First-principles data

- LuBiTeO6 (P212121), temperature: 300: DFT (r2SCAN) lattice thermal conductivity along [001] at 300 K obtained by solving the BTE with r2SCAN force constants 2.10 W/mK
- CaMgSe2 (R-3m), temperature: 300: r2SCAN+rVV10 lattice thermal conductivity along [001] at 300 K obtained by solving the BTE with r2SCAN force constants 7.47 W/mK
- TlLa2VMo2O12 (C2/c), temperature: 300: DFT (r2SCAN) lattice thermal conductivity along [001] at 300 K obtained by solving the BTE with r2SCAN force constants 1.21 W/mK
- La3CI6 (P-1), temperature: 300: DFT (r2SCAN) lattice thermal conductivity along [001] at 300 K obtained by solving the BTE with r2SCAN force constants 0.33 W/mK
- ordered Mg0.375Zn0.625O (Pmn21), temperature: 300: DFT (r2SCAN) lattice thermal conductivity along [001] at 300 K obtained by solving the BTE with r2SCAN force constants 28.60 W/mK
- BaSe3 (P-421m), temperature: 300: r2SCAN+rVV10 lattice thermal conductivity along [001] at 300 K obtained by solving the BTE with r2SCAN force constants 1.28 W/mK; vs lab value: thermal conductivity 1.07 W/(m K) (polycrystal, 295 K, total thermal conductivity of a semiconductor)
- ZnB2O4 (I-4), temperature: 300: DFT (r2SCAN) lattice thermal conductivity along [001] at 300 K obtained by solving the BTE with r2SCAN force constants 28.94 W/mK
- AgCu2VSe4 (P-42m), temperature: 300: DFT (r2SCAN) lattice thermal conductivity along [001] at 300 K obtained by solving the BTE with r2SCAN force constants 2.62 W/mK